Relaxed structures from a DFT study of Rh on La's site in LaAlO3 (R-3c)

They can include metastable forms and reference structures, such as a clean host or a free molecule. Learned potentials proposed many of the starting structures, and made any amorphous part.

A periodic cell (Al16La15O48Rh, charge +4), relaxed in HSE06 with forces of up to 0.10 eV/Å left:
80
Lattice="-5.3688 3.0997 8.7405 -5.3688 -3.0997 -8.7405 0 -6.1993 8.7405" pbc="T T T"
Rh -6.236 -3.061 -5.435
O -4.513 -2.931 -5.332
O -6.623 -2.564 -3.547
O -3.976 -2.27 -3.318
O -5.051 -4.76 -3.119
Al -5.34 -3.189 -2.188
O -6.697 -3.982 -1.195
O -5.554 -1.552 -1.193
La -5.363 -6.222 -1.112
La -8.049 -1.552 -1.08
O -3.958 -3.671 -0.977
La -2.637 -1.53 -1.034
Al -8.029 -4.659 -0.009
O -5.052 -7.632 0.936
O -6.698 -5.556 1.023
O -9.275 -0.901 0.97
O -3.984 -0.913 0.984
O -7.786 -3.149 1.055
La -5.331 -3.144 1.055
O -2.357 -3.051 1.127
O -3.957 -5.245 1.241
O -6.71 -0.622 1.253
O -1.233 -0.509 1.381
Al -5.341 -6.225 2.099
Al -8.023 -1.709 2.072
Al -2.719 -1.587 2.156
O -6.612 -7.31 3.148
O -9.276 -2.49 3.195
O -3.98 -2.473 3.186
O -3.97 -6.98 3.337
O -5.556 -4.739 3.303
La -8.05 -4.634 3.268
La -2.638 -4.582 3.271
La -5.328 -0.01 3.268
O -2.858 0.007 3.275
O -6.71 -2.113 3.364
O -1.228 -1.954 3.427
Al -5.349 -3.1 4.378
Al -10.652 -3.036 4.394
Al -2.574 -7.611 4.467
O -6.766 0.587 5.298
O -7.767 -6.23 5.436
O -9.356 -4.055 5.355
O -4.003 -3.984 5.379
O -2.49 -6.176 5.473
La -5.356 -6.133 5.506
O -6.68 -3.772 5.536
O -1.334 -3.754 5.504
La -8.022 -1.646 5.529
O -5.141 -1.545 5.453
La -2.706 -1.621 5.553
O -4.019 0.918 5.563
Al -8.018 -4.666 6.541
Al -2.67 -4.643 6.557
Al -5.357 -0.014 6.566
O -9.355 -5.587 7.513
O -4 -5.54 7.572
O -8.232 -3.101 7.645
O -2.85 -3.103 7.644
O -6.685 -0.897 7.56
O -6.679 -5.319 7.714
O -1.331 -5.344 7.739
La -5.362 -3.078 7.66
O -3.999 -0.66 7.722
O -5.598 1.544 7.706
Al -5.348 -6.191 8.733
Al -7.995 -1.534 8.749
Al -10.651 -6.154 8.79
La -8.02 -4.615 9.718
La -2.704 -4.585 9.734
O -6.684 -2.448 9.745
O -5.139 -4.654 9.837
La -5.287 0.002 9.829
O -3.999 -2.21 9.913
Al -5.356 -3.092 10.904
O -6.765 -4.102 11.893
O -5.604 -1.497 11.993
O -4.017 -3.724 12.111
Al -2.765 -4.586 13.151
La -5.319 -3.024 14.254

A periodic cell (Al16La15O48Rh, charge +3, net moment 1 μB), relaxed in HSE06:
80
Lattice="-5.3688 3.0997 8.7405 -5.3688 -3.0997 -8.7405 0 -6.1993 8.7405" pbc="T T T"
Rh -6.223 -3.101 -5.467
O -4.518 -3.097 -5.472
O -6.612 -2.572 -3.545
O -5.029 -4.744 -3.132
O -3.92 -2.159 -3.126
Al -5.283 -3.141 -2.215
O -6.69 -3.989 -1.199
La -5.346 -6.195 -1.092
La -8.042 -1.551 -1.091
O -5.603 -1.553 -1.124
La -2.678 -1.547 -1.098
O -3.978 -3.706 -0.947
Al -8.027 -4.664 -0.006
O -5.031 -7.651 0.947
O -9.29 -0.936 0.939
O -6.698 -5.585 1.038
La -5.33 -3.158 1.044
O -4.005 -0.913 0.987
O -7.782 -3.158 1.068
O -2.364 -3.061 1.131
O -3.977 -5.239 1.207
O -6.74 -0.589 1.282
O -1.236 -0.526 1.358
Al -5.28 -6.249 2.138
Al -8.025 -1.704 2.064
Al -2.751 -1.597 2.137
O -6.622 -7.37 3.136
O -9.307 -2.454 3.187
O -3.988 -2.482 3.188
O -5.598 -4.717 3.295
La -2.68 -4.666 3.279
La -8.045 -4.633 3.273
La -5.343 0.005 3.279
O -2.859 0.001 3.273
O -3.938 -6.839 3.368
O -6.735 -2.1 3.378
O -1.236 -1.916 3.416
Al -10.648 -3.05 4.418
Al -5.354 -3.105 4.383
Al -2.658 -7.593 4.486
O -9.348 -4.059 5.344
O -6.746 0.584 5.266
O -7.738 -6.235 5.424
O -4.007 -3.998 5.379
La -5.312 -6.201 5.478
O -2.407 -6.14 5.484
O -6.687 -3.75 5.543
O -1.329 -3.707 5.514
La -8.021 -1.603 5.534
O -5.132 -1.549 5.46
La -2.698 -1.609 5.562
O -4.008 0.914 5.561
Al -8.008 -4.667 6.538
Al -2.658 -4.635 6.556
Al -5.361 -0.008 6.555
O -9.35 -5.591 7.499
O -4.001 -5.548 7.563
O -8.229 -3.101 7.644
La -5.374 -3.098 7.645
O -2.869 -3.101 7.646
O -6.686 -0.896 7.562
O -6.685 -5.304 7.729
O -3.999 -0.652 7.725
O -5.606 1.551 7.673
O -1.32 -5.308 7.752
Al -5.36 -6.193 8.735
Al -10.653 -6.155 8.765
Al -8.007 -1.533 8.752
La -2.696 -4.592 9.729
O -6.688 -2.451 9.745
La -8.024 -4.602 9.753
O -5.131 -4.648 9.83
La -5.311 -0.008 9.807
O -4.005 -2.202 9.916
Al -5.357 -3.093 10.909
O -6.741 -4.108 11.907
O -5.608 -1.479 11.996
O -3.997 -3.719 12.107
Al -2.751 -4.601 13.152
La -5.326 -3.043 14.242

A periodic cell (Al16La15O48Rh, charge +2, net moment 2 μB), relaxed in HSE06 with forces of up to 0.24 eV/Å left:
80
Lattice="-5.3688 3.0997 8.7405 -5.3688 -3.0997 -8.7405 0 -6.1993 8.7405" pbc="T T T"
O -5.371 -2.576 -6.215
Rh -5.374 -3.591 -4.774
O -6.635 -2.546 -3.556
O -4.104 -2.548 -3.555
O -5.365 -4.749 -3.142
Al -5.37 -3.077 -2.12
O -5.372 -1.411 -1.363
La -5.368 -6.181 -1.113
La -8.06 -1.551 -1.105
La -2.679 -1.552 -1.101
O -6.715 -3.727 -1.019
O -4.024 -3.722 -1.014
O -9.366 -0.923 0.866
O -6.694 -0.929 0.938
O -4.043 -0.929 0.933
O -1.375 -0.925 0.863
O -6.663 -5.671 0.961
O -4.079 -5.676 0.964
La -5.371 -3.013 1.087
O -8.064 -3.233 1.294
O -2.672 -3.237 1.297
Al -2.674 -1.465 2.15
Al -8.065 -1.463 2.151
Al -5.371 -6.03 2.285
O -7.889 0.194 3.006
O -2.858 0.194 3.003
O -5.376 -4.423 3.066
O -6.746 -6.712 3.332
O -4.001 -6.706 3.344
La -8.049 -4.645 3.278
La -2.691 -4.647 3.275
La -5.373 0.014 3.26
O -6.745 -2.176 3.361
O -3.996 -2.178 3.355
O -9.477 -1.984 3.385
O -1.263 -1.98 3.387
Al -5.37 -3.073 4.353
O -9.394 -4.001 5.339
O -4.03 -3.996 5.349
O -1.35 -3.997 5.344
O -6.742 0.646 5.349
La -5.374 -6.179 5.416
O -6.71 -3.99 5.356
O -3.995 0.649 5.354
La -7.958 -1.546 5.452
La -2.781 -1.546 5.451
O -8.039 -6.347 5.648
O -5.367 -1.662 5.616
O -2.692 -6.349 5.652
Al -8.047 -4.639 6.549
Al -2.697 -4.638 6.548
Al -5.37 0.003 6.522
O -8.054 -2.956 7.443
O -2.694 -2.957 7.444
O -5.374 1.669 7.368
La -5.367 -3.099 7.647
O -6.715 -5.282 7.723
O -4.025 -5.288 7.717
O -6.713 -0.636 7.714
O -4.028 -0.631 7.72
O -9.448 -5.226 7.827
O -1.291 -5.221 7.835
Al -5.371 2.945 8.617
Al -5.37 -6.192 8.698
Al -8.045 -1.552 8.726
Al -2.696 -1.551 8.727
O -6.714 -2.448 9.719
O -4.023 -2.444 9.73
La -7.977 -4.645 9.816
La -2.763 -4.642 9.815
La -5.372 0.024 9.787
O -5.366 -4.76 9.981
Al -5.371 -3.065 10.901
O -5.376 -1.339 11.792
O -6.698 -3.676 12.104
O -4.046 -3.675 12.109
Al -8.068 -4.646 13.017
Al -2.674 -4.647 13.017
Al -5.371 -0.072 13.109
La -5.371 -3.131 14.122

A periodic cell (Al16La15O48Rh, charge +1, net moment 1 μB), relaxed in HSE06:
80
Lattice="-5.3688 3.0997 8.7405 -5.3688 -3.0997 -8.7405 0 -6.1993 8.7405" pbc="T T T"
Al -5.378 -3.089 -8.711
Rh -5.164 -3.638 -4.719
O -6.526 -2.599 -3.639
O -4.057 -2.489 -3.379
O -5.222 -4.728 -3.167
Al -5.368 -3.051 -2.072
O -5.517 -1.409 -1.297
O -6.767 -3.777 -1.131
La -8.102 -1.514 -1.07
La -2.66 -1.512 -1.055
La -5.363 -6.262 -1.007
O -4.056 -3.668 -0.928
Al -2.681 -4.638 0.01
O -6.676 -5.496 0.938
O -9.391 -0.941 0.917
O -1.42 -0.801 0.942
O -4.075 -0.991 0.956
O -5.278 -7.737 1.074
O -4.005 -5.427 1.087
La -5.39 -3.098 1.138
O -6.734 -0.768 1.094
O -7.989 -3.176 1.267
O -2.503 -3.183 1.3
Al -5.378 -6.232 2.183
Al -8.087 -1.512 2.171
Al -2.661 -1.469 2.168
O -5.471 -4.524 3.138
O -2.919 0.154 3.06
O -6.813 -6.818 3.225
La -2.736 -4.694 3.248
La -5.338 0.029 3.235
O -8.325 0.082 3.161
La -8.032 -4.7 3.255
O -3.94 -2.289 3.343
O -4.04 -6.754 3.394
O -9.441 -2.169 3.376
O -6.702 -2.135 3.386
O -1.163 -1.888 3.43
Al -2.721 -7.752 4.327
Al -5.354 -3.101 4.373
O -9.4 -4.087 5.305
O -6.684 0.614 5.3
La -5.381 -6.193 5.4
O -4.038 -4.045 5.353
O -6.719 -3.915 5.432
O -1.376 -3.888 5.371
La -7.912 -1.58 5.495
La -2.742 -1.564 5.478
O -3.923 0.686 5.468
O -7.872 -6.368 5.604
O -2.616 -6.345 5.592
O -5.274 -1.661 5.614
Al -8.049 -4.667 6.546
Al -2.7 -4.657 6.537
Al -5.357 -0.007 6.554
O -8.211 -2.992 7.493
O -2.777 -2.997 7.499
O -5.464 1.635 7.484
O -9.402 -5.41 7.622
O -6.751 -0.713 7.649
O -4.026 -5.388 7.671
O -1.333 -5.27 7.683
La -5.349 -3.134 7.694
O -6.73 -5.235 7.785
O -4.061 -0.638 7.784
Al -5.38 -6.183 8.734
Al -2.698 -1.535 8.74
O -6.701 -2.504 9.675
La -8.125 -4.655 9.834
La -2.633 -4.645 9.82
O -3.991 -2.384 9.831
La -5.384 0.047 9.795
O -5.218 -4.744 9.962
Al -5.379 -3.102 10.905
O -5.522 -1.402 11.813
O -6.76 -3.867 11.986
O -4.099 -3.69 12.194
Al -2.66 -4.664 13.029
Al -5.364 -0.129 13.102
La -5.389 -3.148 14.217

A periodic cell (Al16La15O48Rh), relaxed in HSE06 with forces of up to 0.16 eV/Å left:
80
Lattice="-5.3688 3.0997 8.7405 -5.3688 -3.0997 -8.7405 0 -6.1993 8.7405" pbc="T T T"
Rh -4.879 -3.954 -5.465
Al -8.014 -1.559 -4.394
Al -2.74 -1.55 -4.36
O -5.201 -4.502 -3.515
O -6.829 -2.323 -3.155
O -4.064 -2.058 -3.143
Al -5.358 -3.06 -2.232
O -6.606 -4.095 -1.182
O -3.936 -3.847 -1.183
La -5.377 -6.217 -1.052
La -8.032 -1.55 -1.142
La -2.682 -1.547 -1.097
O -5.513 -1.641 -0.96
Al -0.04 0.01 0.041
O -5.308 -7.641 0.959
O -2.567 -3.062 1.033
O -7.915 -2.999 0.965
O -1.55 -0.606 0.954
O -6.794 -5.438 1.147
O -4.111 -5.273 1.091
La -5.331 -3.128 1.076
O -6.862 -0.511 1.093
O -4.182 -0.879 1.195
O -9.602 -0.848 1.321
Al -7.949 -1.558 2.124
Al -5.382 -6.239 2.204
Al -2.655 -1.502 2.169
O -3.921 -6.837 3.224
O -6.567 -2.213 3.166
O -1.109 -2.137 3.152
O -6.711 -6.98 3.272
La -7.992 -4.75 3.273
O -5.464 -4.664 3.329
La -2.724 -4.685 3.277
O -9.289 -2.511 3.272
O -3.841 -2.503 3.316
La -5.317 0.018 3.271
O -2.855 -0.026 3.328
O -8.332 -0.112 3.399
Al -0.047 -3.195 4.426
Al -5.351 -3.095 4.37
La -5.382 -6.243 5.424
O -7.999 -6.13 5.4
O -2.513 -6.113 5.351
O -6.851 -3.686 5.421
O -5.257 -1.503 5.382
La -2.671 -1.472 5.424
O -1.491 -3.606 5.461
La -8.007 -1.54 5.527
O -6.798 0.691 5.513
O -4.109 0.923 5.464
O -4.162 -3.976 5.56
O -9.549 -3.94 5.584
Al -5.354 -0.015 6.548
Al -8.054 -4.656 6.57
Al -2.687 -4.651 6.555
O -6.571 -5.36 7.525
O -1.195 -5.344 7.511
O -3.902 -5.648 7.642
La -5.338 -3.152 7.644
O -6.61 -0.958 7.643
O -3.924 -0.729 7.568
O -9.262 -5.63 7.727
O -8.149 -3.17 7.728
O -5.441 1.481 7.734
O -2.813 -3.192 7.768
Al -5.366 -6.198 8.735
Al -8.05 -1.571 8.743
Al -2.679 -1.553 8.722
O -5.21 -4.579 9.727
La -5.406 -0.038 9.768
La -2.646 -4.665 9.872
La -8.134 -4.627 9.87
O -6.805 -2.399 9.905
O -4.115 -2.107 9.876
Al -5.383 -3.114 10.92
O -6.657 -4.128 11.968
O -3.974 -3.801 11.966
O -5.545 -1.621 12.127
La -5.366 -3.151 14.219

A periodic cell (Al16La15O48Rh, charge -1, net moment 1 μB), relaxed in HSE06 with forces of up to 0.12 eV/Å left:
80
Lattice="-5.3688 3.0997 8.7405 -5.3688 -3.0997 -8.7405 0 -6.1993 8.7405" pbc="T T T"
Rh -4.924 -3.872 -5.465
Al -8.011 -1.564 -4.395
Al -2.733 -1.555 -4.363
O -5.222 -4.509 -3.476
O -6.836 -2.319 -3.137
O -4.062 -2.052 -3.138
Al -5.357 -3.069 -2.229
O -6.604 -4.097 -1.167
O -3.926 -3.855 -1.191
La -5.372 -6.211 -1.065
La -2.672 -1.56 -1.098
La -8.039 -1.549 -1.128
O -5.502 -1.651 -0.95
Al -5.368 -0.003 -0.004
Al -0.033 0.006 0.038
O -5.31 -7.634 0.943
O -7.918 -2.996 0.939
O -1.556 -0.605 0.948
O -2.575 -3.056 1.017
O -4.117 -5.265 1.089
La -5.34 -3.13 1.082
O -6.867 -0.528 1.097
O -6.799 -5.438 1.158
O -4.185 -0.871 1.204
O -9.585 -0.835 1.282
Al -5.379 -6.243 2.205
Al -7.997 -1.58 2.159
Al -2.655 -1.51 2.172
O -1.147 -2.17 3.148
O -3.904 -6.835 3.213
O -6.547 -2.223 3.152
O -6.692 -7.011 3.274
La -7.996 -4.741 3.273
O -5.454 -4.68 3.346
La -2.707 -4.673 3.274
O -9.199 -2.67 3.275
O -3.852 -2.514 3.309
La -5.333 0.01 3.276
O -2.864 -0.039 3.338
O -8.282 -0.095 3.402
Al -5.35 -3.097 4.37
O -2.521 -6.107 5.343
La -5.381 -6.249 5.416
O -8 -6.127 5.39
O -6.848 -3.678 5.43
O -5.258 -1.496 5.368
La -2.646 -1.481 5.409
O -1.475 -3.611 5.454
La -8.044 -1.545 5.484
O -6.8 0.699 5.53
O -4.114 0.933 5.463
O -4.159 -3.965 5.571
O -9.552 -3.939 5.611
Al -5.354 -0.021 6.55
Al -8.052 -4.657 6.572
Al -2.682 -4.652 6.554
O -6.566 -5.376 7.515
O -1.19 -5.356 7.5
O -3.915 -0.745 7.548
O -3.895 -5.656 7.644
La -5.345 -3.139 7.643
O -6.601 -0.97 7.645
O -9.26 -5.632 7.716
O -8.137 -3.185 7.746
O -5.435 1.469 7.742
O -2.799 -3.203 7.776
Al -8.044 -1.574 8.742
Al -2.679 -1.556 8.72
O -5.225 -4.577 9.717
La -5.384 -0.008 9.811
La -8.14 -4.654 9.884
La -2.641 -4.67 9.88
O -6.813 -2.395 9.923
O -4.126 -2.107 9.862
Al -5.383 -3.115 10.92
O -3.962 -3.814 11.947
O -6.64 -4.124 11.978
O -5.541 -1.643 12.141
Al -5.371 -0.063 13.132
La -5.363 -3.144 14.214

A periodic cell (Al16La15O48Rh, charge -2, net moment 2 μB), relaxed in HSE06:
80
Lattice="-5.3688 3.0997 8.7405 -5.3688 -3.0997 -8.7405 0 -6.1993 8.7405" pbc="T T T"
Rh -5.09 -2.622 -5.464
Al -5.378 -6.162 -4.386
O -5.213 -4.681 -3.236
O -6.827 -2.386 -3.176
O -4.046 -2.149 -3.171
Al -5.376 -3.112 -2.208
La -5.382 -6.203 -1.113
O -6.659 -4.067 -1.13
O -3.963 -3.778 -1.091
La -8.057 -1.562 -1.095
La -2.679 -1.563 -1.078
O -5.545 -1.608 -1.018
Al -0.004 -0.015 0.016
O -5.205 -7.679 0.978
O -7.852 -3.066 1.042
O -2.505 -3.079 1.025
O -9.389 -0.906 0.988
O -1.447 -0.656 1.043
O -6.797 -5.541 1.093
O -4.109 -5.231 1.148
La -5.369 -3.089 1.088
O -4.088 -0.885 1.098
O -6.75 -0.593 1.151
Al -5.387 -6.197 2.175
Al -8.08 -1.548 2.188
Al -2.645 -1.541 2.195
O -6.7 -7.106 3.22
O -9.317 -2.56 3.216
O -3.985 -2.523 3.204
O -3.933 -6.819 3.273
La -8.063 -4.671 3.273
O -5.576 -4.696 3.335
La -2.667 -4.625 3.275
O -1.341 -2.329 3.273
O -6.65 -2.227 3.28
O -8.169 -0.059 3.331
O -2.922 -0.053 3.336
La -5.38 -0.021 3.276
Al -5.372 -3.106 4.376
Al -8.038 1.534 4.374
Al -2.667 1.526 4.361
La -5.381 -6.261 5.432
O -2.475 -6.174 5.399
O -7.877 -6.142 5.396
La -8.123 -1.53 5.416
O -5.138 -1.516 5.399
La -2.612 -1.515 5.411
O -9.46 -3.982 5.456
O -4.101 -4.019 5.451
O -6.78 -3.665 5.531
O -1.415 -3.708 5.522
O -6.769 0.642 5.461
O -4.098 0.966 5.506
Al -5.363 -0.019 6.55
Al -2.696 -4.663 6.553
Al -8.055 -4.644 6.555
O -9.351 -5.61 7.569
O -3.971 -5.638 7.571
O -6.651 -5.327 7.642
O -1.284 -5.324 7.635
La -5.37 -3.107 7.644
O -6.651 -0.988 7.581
O -3.959 -0.665 7.642
O -8.261 -3.162 7.722
O -2.894 -3.158 7.712
O -5.556 1.495 7.681
Al -5.361 -6.2 8.734
Al -8.056 -1.569 8.737
Al -2.7 -1.556 8.74
O -5.153 -4.604 9.756
O -6.799 -2.46 9.844
La -8.098 -4.693 9.86
La -2.63 -4.701 9.871
O -4.113 -2.108 9.888
La -5.372 0.079 9.88
Al -5.37 -3.107 10.914
O -6.642 -4.081 11.957
O -3.967 -3.777 12.004
O -5.555 -1.617 12.089
La -5.359 -3.095 14.202

A periodic cell (Al16La15O48Rh, charge -3, net moment 1 μB), relaxed in HSE06 with forces of up to 0.12 eV/Å left:
80
Lattice="-5.3688 3.0997 8.7405 -5.3688 -3.0997 -8.7405 0 -6.1993 8.7405" pbc="T T T"
Al -5.374 -3.103 -8.712
Rh -5.123 -2.677 -5.463
Al -5.377 -6.16 -4.387
O -5.218 -4.674 -3.243
O -6.816 -2.359 -3.172
O -3.962 -2.132 -3.07
Al -5.366 -3.108 -2.219
O -6.682 -4.063 -1.153
La -5.377 -6.191 -1.127
O -3.989 -3.809 -1.072
La -8.06 -1.562 -1.095
La -2.67 -1.556 -1.064
O -5.553 -1.622 -1
O -5.233 -7.599 0.879
O -2.498 -3.07 1.014
O -7.866 -3.05 1.025
O -9.371 -0.885 0.983
O -1.438 -0.657 1.049
O -6.787 -5.492 1.096
La -5.372 -3.095 1.087
O -4.079 -0.875 1.096
O -4.098 -5.214 1.171
O -6.739 -0.596 1.163
Al -5.386 -6.206 2.172
Al -8.08 -1.547 2.193
Al -2.643 -1.539 2.196
O -6.735 -7.068 3.194
O -9.32 -2.567 3.207
O -3.993 -2.523 3.193
O -3.914 -6.785 3.272
La -8.057 -4.675 3.279
O -5.576 -4.7 3.347
La -2.672 -4.63 3.275
O -1.355 -2.354 3.272
O -6.657 -2.252 3.273
O -2.927 -0.059 3.345
La -5.385 -0.018 3.27
O -8.117 -0.07 3.357
Al -5.372 -3.112 4.379
Al -8.047 1.531 4.377
Al -2.666 1.527 4.357
La -5.368 -6.333 5.377
O -2.465 -6.156 5.376
O -7.883 -6.135 5.383
La -8.137 -1.513 5.407
O -5.142 -1.508 5.384
La -2.609 -1.507 5.405
O -9.456 -3.97 5.458
O -4.092 -3.998 5.454
O -6.78 -3.653 5.544
O -1.41 -3.699 5.534
O -6.73 0.675 5.456
O -4.076 0.961 5.522
Al -2.702 -4.669 6.55
Al -8.052 -4.647 6.561
Al -5.361 -0.023 6.55
O -9.361 -5.623 7.551
O -3.982 -5.645 7.554
O -1.298 -5.362 7.617
O -6.661 -5.346 7.642
La -5.38 -3.124 7.645
O -6.67 -0.992 7.559
O -3.975 -0.693 7.642
O -8.261 -3.175 7.738
O -2.888 -3.176 7.733
O -5.542 1.477 7.704
Al -5.364 -6.199 8.728
Al -8.058 -1.576 8.74
Al -2.705 -1.556 8.739
O -5.143 -4.598 9.744
O -6.786 -2.443 9.841
La -8.167 -4.717 9.911
La -2.61 -4.704 9.882
O -4.104 -2.107 9.904
La -5.367 0.085 9.885
Al -5.375 -3.11 10.911
O -6.647 -4.082 11.945
O -3.986 -3.795 12.012
O -5.552 -1.623 12.1
La -5.36 -3.103 14.204

A periodic cell (Al16La15O48Rh, charge -4), relaxed in HSE06:
80
Lattice="-5.3688 3.0997 8.7405 -5.3688 -3.0997 -8.7405 0 -6.1993 8.7405" pbc="T T T"
Al -5.373 -3.105 -8.701
Rh -6.014 -3.474 -4.955
Al -2.728 -1.578 -4.395
O -4.038 -2.144 -3.161
O -5.093 -4.801 -3.076
O -6.834 -2.187 -3.056
Al -5.342 -3.088 -2.187
La -5.385 -6.204 -1.099
O -6.624 -4.021 -1.104
O -3.934 -3.74 -1.083
La -2.673 -1.556 -1.102
La -8.053 -1.536 -1.07
O -5.503 -1.59 -1
O -5.242 -7.674 0.982
O -7.882 -3.052 1.042
O -2.56 -3.077 0.982
O -9.431 -0.907 1.031
O -1.494 -0.672 0.981
O -6.797 -5.508 1.105
O -4.119 -5.261 1.113
La -5.367 -3.104 1.082
O -4.138 -0.926 1.09
O -6.801 -0.567 1.089
Al -2.68 -1.549 2.141
Al -5.379 -6.239 2.2
Al -8.104 -1.523 2.198
O -1.329 -2.537 3.106
O -3.922 -6.819 3.246
O -3.949 -2.499 3.223
O -6.619 -2.226 3.216
O -3.07 0.069 3.184
O -6.72 -6.992 3.259
La -8.032 -4.669 3.27
O -5.518 -4.667 3.317
La -2.669 -4.639 3.28
O -9.284 -2.562 3.264
O -8.084 -0.035 3.316
La -5.432 -0.004 3.263
Al -8.055 -7.705 4.347
Al -10.718 -3.112 4.357
Al -5.352 -3.083 4.373
La -2.45 -1.389 5.256
La -5.391 -6.295 5.4
O -2.511 -6.163 5.39
O -7.922 -6.102 5.4
La -8.107 -1.504 5.406
O -5.209 -1.499 5.384
O -9.487 -4.044 5.469
O -4.148 -4.026 5.494
O -1.425 -3.722 5.473
O -6.814 -3.645 5.474
O -6.778 0.681 5.486
O -4.101 0.976 5.464
Al -8.052 -4.63 6.549
Al -2.693 -4.64 6.545
Al -5.337 -0.014 6.534
O -9.305 -5.585 7.639
O -3.923 -5.624 7.615
O -6.597 -5.293 7.591
O -1.242 -5.324 7.589
La -5.326 -3.088 7.61
O -6.617 -0.973 7.606
O -3.943 -0.649 7.627
O -2.85 -3.17 7.739
O -8.243 -3.135 7.691
O -5.513 1.514 7.667
Al -5.352 -6.189 8.726
Al -8.053 -1.561 8.727
Al -2.695 -1.541 8.714
O -5.156 -4.606 9.771
O -4.131 -2.106 9.845
La -8.148 -4.684 9.893
La -2.613 -4.694 9.899
O -6.815 -2.456 9.855
La -5.377 0.082 9.871
Al -5.368 -3.096 10.909
O -6.641 -4.049 11.973
O -3.963 -3.712 12
O -5.513 -1.643 12.093
La -5.374 -3.097 14.194

A periodic cell (Al16La15O48Rh, charge +4), relaxed in DD-RSH-CAM:
80
Lattice="-5.3688 3.0997 8.7405 -5.3688 -3.0997 -8.7405 0 -6.1993 8.7405" pbc="T T T"
Rh -6.2 -3.1 -5.466
O -4.563 -3.094 -5.464
O -6.638 -2.621 -3.624
O -3.936 -2.218 -3.203
O -5.024 -4.759 -3.124
Al -5.262 -3.174 -2.202
O -6.688 -3.971 -1.208
O -5.58 -1.558 -1.186
La -5.347 -6.195 -1.093
La -2.671 -1.551 -1.107
La -8.037 -1.546 -1.084
O -3.963 -3.702 -0.952
Al -8.028 -4.663 -0.011
O -5.025 -7.635 0.937
O -6.691 -5.568 1.039
La -5.341 -3.161 1.044
O -9.303 -0.875 1.017
O -4.003 -0.911 0.975
O -7.82 -3.15 1.052
O -2.358 -3.033 1.14
O -3.965 -5.23 1.198
O -6.732 -0.627 1.247
O -1.253 -0.472 1.443
Al -5.261 -6.235 2.118
Al -8.016 -1.716 2.067
Al -2.789 -1.594 2.151
O -6.63 -7.405 3.119
O -3.998 -2.482 3.192
O -9.302 -2.443 3.202
O -5.585 -4.733 3.294
La -2.678 -4.665 3.278
La -8.038 -4.634 3.275
La -5.358 0.006 3.279
O -2.871 -0.001 3.274
O -3.936 -6.851 3.353
O -6.733 -2.115 3.363
O -1.241 -1.881 3.433
Al -10.629 -3.063 4.437
Al -5.355 -3.108 4.383
Al -2.65 -7.582 4.483
O -6.739 0.619 5.299
O -7.736 -6.26 5.414
O -9.338 -4.068 5.353
O -4.004 -3.981 5.386
La -5.306 -6.176 5.476
O -2.444 -6.148 5.497
O -6.683 -3.77 5.531
O -1.322 -3.727 5.511
La -8.002 -1.611 5.539
O -5.161 -1.547 5.457
La -2.724 -1.633 5.569
O -4.01 0.912 5.571
Al -8 -4.675 6.535
Al -2.66 -4.637 6.561
Al -5.358 -0.009 6.565
O -9.336 -5.595 7.503
O -4.001 -5.532 7.574
O -8.206 -3.101 7.644
La -5.374 -3.103 7.644
O -2.848 -3.1 7.645
O -6.682 -0.881 7.575
O -6.682 -5.322 7.716
O -3.999 -0.668 7.713
O -5.588 1.557 7.738
O -1.318 -5.325 7.761
Al -5.356 -6.19 8.725
Al -10.63 -6.121 8.752
Al -7.999 -1.526 8.755
La -8.001 -4.596 9.746
La -2.725 -4.571 9.718
O -5.16 -4.651 9.834
O -6.682 -2.429 9.757
La -5.305 -0.028 9.809
O -4.002 -2.22 9.908
Al -5.357 -3.092 10.907
O -6.741 -4.092 11.922
O -5.595 -1.465 11.997
O -4.008 -3.72 12.103
Al -2.789 -4.604 13.139
La -5.337 -3.043 14.245

A periodic cell (Al16La15O48Rh, charge +4), relaxed in DD-RSH-CAM:
80
Lattice="-5.3688 3.0997 8.7405 -5.3688 -3.0997 -8.7405 0 -6.1993 8.7405" pbc="T T T"
Rh -6.266 -2.949 -5.44
O -4.305 -2.816 -5.365
O -6.62 -2.599 -3.581
O -5.043 -4.765 -3.156
O -3.946 -2.205 -3.186
Al -5.287 -3.167 -2.219
O -6.691 -3.987 -1.22
O -5.589 -1.555 -1.173
La -5.346 -6.212 -1.098
La -2.679 -1.557 -1.117
La -8.037 -1.546 -1.08
O -3.976 -3.715 -0.959
Al -8.018 -4.671 -0.016
O -5.069 -7.683 0.981
O -6.685 -5.568 1.011
O -7.789 -3.166 1.043
La -5.342 -3.169 1.038
O -9.293 -0.931 0.972
O -4.013 -0.905 0.961
O -3.971 -5.268 1.187
O -2.367 -3.048 1.183
O -6.737 -0.622 1.25
O -1.226 -0.608 1.474
Al -5.295 -6.232 2.124
Al -8.029 -1.73 2.062
Al -2.813 -1.557 2.116
O -6.631 -7.261 3.137
O -9.261 -2.52 3.188
O -3.954 -2.426 3.225
O -5.554 -4.675 3.26
La -8.024 -4.648 3.266
La -2.674 -4.648 3.268
La -5.375 0.01 3.271
O -2.841 0.035 3.25
O -3.972 -6.848 3.372
O -6.715 -2.101 3.358
O -1.077 -1.868 3.462
Al -10.577 -3.106 4.411
Al -5.355 -3.104 4.371
Al -2.659 -7.597 4.482
O -6.752 0.604 5.29
O -7.759 -6.27 5.445
O -9.344 -4.089 5.36
O -4.006 -3.982 5.377
La -5.329 -6.175 5.483
O -2.441 -6.152 5.49
O -6.689 -3.79 5.517
O -1.328 -3.715 5.488
La -8.004 -1.619 5.525
O -5.184 -1.562 5.478
La -2.764 -1.618 5.598
O -4.02 0.885 5.554
Al -8.012 -4.679 6.54
Al -2.673 -4.644 6.552
Al -5.375 -0.009 6.56
O -9.355 -5.581 7.519
O -4.015 -5.53 7.563
O -8.208 -3.102 7.628
La -5.388 -3.109 7.649
O -2.851 -3.108 7.634
O -6.695 -0.871 7.584
O -6.692 -5.317 7.722
O -3.998 -0.681 7.706
O -5.59 1.547 7.695
O -1.336 -5.35 7.782
Al -5.367 -6.194 8.724
Al -10.622 -6.169 8.772
Al -8.008 -1.543 8.75
La -8.026 -4.611 9.748
La -2.725 -4.565 9.713
O -6.686 -2.444 9.746
O -5.157 -4.657 9.838
La -5.284 -0.042 9.785
O -3.989 -2.238 9.904
Al -5.367 -3.095 10.912
O -6.774 -4.11 11.909
O -5.602 -1.497 11.986
O -4.039 -3.724 12.121
Al -2.809 -4.587 13.148
La -5.341 -3.054 14.254
